Simulation summary

Q: What does rigid-ion Morse (force field) give for orthorhombic Mg2Zn5O7 (magnesium zinc oxide) (Imm2) (Imm2 order with 29% unlike pairs)?
A: The B0 is 142 GPa.

Q: What does non-SCC DFTB+LJ (tight binding) give for monoclinic C8H4N2 (P21/c) (at 1.5 GPa)?
A: The calculated smallest valence-to-conduction band gap at the same k-point is 4.016 eV.

Q: What does PBEsol give for LaLiCdAs2 (P3m1)?
A: The elastic-constant Debye temperature TD is 292.2 K.

Q: What does r2SCAN+D3(BJ) give for triclinic C40H60N2O6 (P-1) (at 2 GPa) (remark: doubtful: the cell isn't fully relaxed)?
A: The cell volume per atom is 7.1 Å^3/atom.
Experimentally, C40H60N2O6 (P-1) at ambient pressure has a volume of 8.25 Å³/atom (120 K, diffraction).

Q: What does DD-r2SCANH give for LiAgSr2Te2F2 (P-4m2)?
A: The calculated smallest valence-to-conduction band gap at the same k-point is 3.574 eV.

Task: estimate the B1WC result for Mg3CrO6 (R3).
Answer: cell volume per atom 9.8 Å^3/atom

Task: estimate the HSEsol result for C6N6O3 (P21/c).
Answer: calculated smallest valence-to-conduction band gap at the same k-point 5.032 eV

Q: What does rSCAN give for hexagonal Y5Ge3 (yttrium germanide) (P63/mcm) (at 3 GPa)?
A: The electronic density of states near the Fermi level (within about 0.4 eV) is 0.525 states/eV per atom.